DFT results

formula & symmetry & system & method & remark & result & lab value \\
\hline
monoclinic Al6AsP2Sb3 & Cm & (010) surface plane, 6.2 Å thick film & PET-OMAD-S (machine-learned potential) & - & γ_surf 0.70 J m⁻² & - \\
orthorhombic HfSn3O8 & Pmmm & neutral missing O atom (v_{O}) (site 2 of 4), 24 atoms per supercell, pure elements as reference & SCAN & doubtful: it includes the strain energy of another functional's geometry & defect formation energy 4.72 eV & - \\
trigonal ordered Sc0.5In0.5N & P-3m1 & Ge dopant on an In site (Ge_{In}) (site 2 of 2), 1/9 substitution & PET-OMat-S (machine-learned potential) & - & energy of substitution 0.32 eV & - \\
NiFe & R-3m & (11-20) surface, 8.7 Å film & GGA-PBE & - & workfunction 3.84 eV & - \\
orthorhombic tin(II) sulfide & Pnma & (010) surface plane, 6.0 Å thick film & GGA-PBEsol & - & mean nearest-neighbour distance 2.494 angstrom; separation of the film's two opposite outermost atomic planes 3.694 angstrom; shortest interatomic distance 2.421 angstrom & - \\
cubic La3YAl4O12 & Im-3m & - & GGA-PBEsol & doubtful: the cell and its end members may not have kept one structure & formation energy referenced to the Pm-3m phases of LaAlO3 and YAlO3 2.962 meV atom⁻¹ & - \\
TiS & P63/mmc & - & revPBE & - & electronic DOS in a window of about ±0.2 eV centered on the Fermi energy 0.615 states/eV per atom & - \\
rhombohedral Co3NiPd4 & R-3m & - & GGA-PBEsol & - & electronic DOS in a window of about ±0.4 eV centered on the Fermi energy 1.236 states/eV per atom; spin polarization P close to the Fermi level -69.41 %; maximum local spin moment 1.916 Bohr magnetons; formation energy referenced to the R-3m phases of CoPd and NiPd -0.284 meV atom⁻¹ & - \\
InGaAlP3 & Cm & - & GGA-PBE & - & shortest interatomic distance 2.376 angstrom & - \\
triclinic ordered Ta1.5Nb1.5P2N & P1 & - & PET-OMat-S (machine-learned potential) & - & volume 14.5 Å3/atom & - \\
trigonal B6P5N & P31m & - & GGA-PBEsol & - & harmonic mean of the directional hole effective masses 0.384 m_e; modulus of rigidity (Hill average) 177.1 GPa; Hill-averaged Young's modulus 405.5 GPa; highest Gamma-point phonon wavenumber of the calculated cell 870.5 cm⁻¹; formation energy referenced to the P63mc phases of BN and BP 167.8 meV atom⁻¹; ν_VRH 0.145 & - \\
hexagonal ordered W0.5Mo0.5S2 & P-6m2 & - & HSE06 & - & computed largest Eg near the Fermi energy 1.401 eV; computed E_LUMO − E_HOMO 1.401 eV & W0.5Mo0.5S2 (alloy, P63/mmc): band gap 1.4 eV (photoluminescence at ambient conditions) \\
monoclinic ordered InTe0.5Se0.5 & Cm & sheet, layer number N = 1 & PBE+D3(BJ) & doubtful & conduction band minimum below the vacuum level 4.13 eV & - \\
hexagonal IrCuAl2 & P6_3mc & - & PET-OMat-S (machine-learned potential) & - & K0 143 GPa & - \\
Ga4TeSeS2 & P3m1 & neutral Ga vacancy (site 2 of 4), 32-atom cell, from the pure elements & PBE+D3(BJ) & - & defect formation energy 2.78 eV & - \\
Al2In3GaSe6 & - & sheet & r²SCAN & - & mean nearest-neighbour distance 2.500 angstrom; thickness t measured between outermost atomic centres 5.155 angstrom; a 3.876 angstrom; b 20.24 angstrom; average nearest-neighbor distance around In (CN = 4) 2.663 angstrom; average nearest-neighbor distance around Al (CN = 4) 2.493 angstrom & - \\
monoclinic ordered Ga0.75Al0.25As & Cm & (010) surface plane, 8.2 Å thick film & AM05 & - & ionization potential 4.96 eV & - \\
C16 Zr2Rh & - & (101) surface plane, 6.3 Å thick film & r²SCAN & - & mean nearest-neighbour distance 2.651 angstrom; separation of the film's two opposite outermost atomic planes 4.665 angstrom; shortest interatomic distance 2.613 angstrom & - \\
hexagonal LaPd2In & P6_3/mmc & - & GGA-PBEsol & - & a 4.624 angstrom; lattice constant c 9.221 angstrom & a = 4.644, c = 9.354 Å (293 K, diffraction) \\
SrHfC3N6 & R3 & La substituting for Sr, 1 in 4 & GGA-PBE & - & computed largest Eg near the Fermi energy 3.320 eV; computed E_LUMO − E_HOMO 0.000 eV & - \\
trigonal ordered Si0.5Ge0.25Sn0.25 & P3m1 & Pb dopant on a Sn site (Pb_{Sn}), 1/9 substitution & SevenNet-l3i5 (machine-learned potential) & - & energy of substitution 0.75 eV & - \\
rhombohedral ordered Cd0.5Zn0.5Se0.5Te0.5 & R3m & (11-20) surface plane, 12.7 Å thick film & PBE0+D3(BJ)-ATM & - & ionization potential 5.99 eV & - \\
rhombohedral SnBiSbTe4 & R3m & sheet, layer number N = 1 & rev-vdW-DF2 & - & ionization potential 5.17 eV & - \\
Nb2S5 & Pmmn & (010) surface, 7.5 Å film & r²SCAN & doubtful: it includes the strain energy of another functional's geometry & γ_surf 0.43 J m⁻² & - \\